First-principles data

Ti2Sn in P6_3/mmc, -1.5% biaxial strain in the (0001) plane
functional: PBEsol
volume: 17.3 Å³ per atom
observed: unstrained Ti2Sn (P63/mmc): volume = 17.81 Å³/atom (diffraction)

In3Se2SF3 in R32
functional: PBEsol
volume: 18.1 Å³ per atom